DFT results

Rb2BrI (R-3m, No. 166) / BEEF-vdW / calculated Eg: 3.73 eV
SrZnO2 (R-3m, No. 166) / vdW-DF2 / cell volume per atom: 14.3 Å³/atom; vs observed: SrZnO2 (Pnma): volume 13.90 Å³/atom (diffraction)
ZnAlB4 (P6/mmm, No. 191) / HSE06 / density of electronic states g(E) within roughly 0.2 eV on either side of the Fermi level: 0.099 states/eV per atom
Li2SnO3 (Cmmm) / SevenNet-0 (machine-learned potential) / cell volume per atom: 10.8 Å³/atom
CaSc2O4 (Fd-3m, No. 227) / BLYP / heat of formation: -3.74 eV per atom
Mo2NiSi2 (P4/mbm, No. 127) / r2SCAN-L / heat of formation: -0.24 eV per atom
Au3Sn6BiSb2 (C2/m, No. 12) / PBEsol / heat of formation: -0.09 eV per atom
Ca3GeO5 (P-43m, No. 215) / DD-PBE0 / calculated minimum direct band gap: 5.319 eV
Pd3Sn2S2 (R-3m, No. 166) / PBEsol / resistivity ρ at 300 K: 100.4 micro-ohm cm
Na2SO4 (I-42m, No. 121) / HSE06+BSE / ground-state direct-exciton binding energy: 2.041 eV / refractive index n at 589 nm with electron-hole interaction: 1.501; vs observed: Na2SO4 (orthorhombic, Fddd): refractive index 1.484
RuAl2 (I4/mmm, No. 139) / r²SCAN / density of electronic states g(E) within roughly 0.4 eV on either side of the Fermi level: 0.174 states/eV per atom
Sc2Te3 (P2_1/m, No. 11) / r²SCAN / cell volume per atom: 30.7 Å³/atom; vs observed: Sc2Te3 (Fddd): volume 29.41 Å³/atom (298 K, diffraction)
Hg2Zn4S5Se (R3m, No. 160) / Stillinger-Weber (force field) / Voigt–Reuss–Hill shear modulus: 28.21 GPa / VRH-averaged elastic modulus E: 76.05 GPa / single-crystal elastic constant C11: 125.3 GPa / single-crystal elastic constant C12: 63.73 GPa / single-crystal elastic constant C13: 61.07 GPa / single-crystal elastic constant C33: 128.1 GPa
L12 Mn3Ge (Pm-3m, No. 221), under uniaxial strain of +2.4% in the [001] direction / LAK / density of electronic states g(E) within roughly 0.2 eV on either side of the Fermi level: 0.949 states/eV per atom / Fermi velocity averaged over the Fermi surface: 3.828 10⁵ m/s / degree of spin polarisation around EF: -61.61 % / largest atomic spin magnetic moment: 3.927 Bohr magnetons; vs observed: unstrained Mn3Ge (Pm-3m): ordered moment 0.87 μB (powder, for Mn, saturation magnetisation per Mn)
Zn4Se2STe (Cm, No. 8) / PBEsol / incompressibility: 62 GPa
WIr2Ga (P4/mmm) / r²SCAN / cell volume per atom: 14.3 Å³/atom